Computed values

HSE06 predicts that cubic Cs2LiAlCl6 [Fm-3m] has a volume per atom of 26.1 A^3/atom.
r2SCAN+rVV10 predicts that rhombohedral BiInBr6 [R-3] has a volume per atom of 31.0 A^3/atom.
HSE06+D3 predicts that Pb2HgBr2F2 [I4/mmm] has a volume per atom of 24.2 A^3/atom.
r2SCAN predicts that tetragonal BaPdBi3 [I4mm] has a volume per atom of 31.8 A^3/atom.
r2SCAN gives HgCd [P6/mmm] a volume per atom of 25.1 A^3/atom.
r2SCAN gives δ-titanium(II) hydride a volume per atom of 7.1 A^3/atom. In the lab, it shows a volume of 7.25 Å³/atom (diffraction).
LDA predicts that monoclinic Sc2(SCN)4S [C2/m] has a volume per atom of 18.5 A^3/atom.
r2SCAN predicts that orthorhombic ScTi2NbB4 [Pmm2] has a volume per atom of 11.5 A^3/atom.
r2SCAN predicts that tetragonal LaCoBeSi2 [I-4m2] has a volume per atom of 16.1 A^3/atom.
r2SCAN gives hexagonal Zr3P2Te [P6_3/mmc] a volume per atom of 20.4 A^3/atom.
LDA predicts that orthorhombic CaTe2Br [Cmcm] has a volume per atom of 27.8 A^3/atom.
HSE06+D3 gives trigonal Li2ZrP2 [P-3m1] a volume per atom of 15.8 A^3/atom.
r2SCAN+rVV10 predicts that rhombohedral La2H5 [R-3m] has a volume per atom of 12.6 A^3/atom.
r2SCAN gives ScNbO4 [Pnc2] a volume per atom of 11.7 A^3/atom.
r2SCAN predicts that Cs2Se3 [Cmc21] has a volume per atom of 39.1 A^3/atom. In the lab, it shows a volume of 37.86 Å³/atom (diffraction).
r2SCAN gives cubic RbWO3 [Pm-3m] a volume per atom of 12.5 A^3/atom.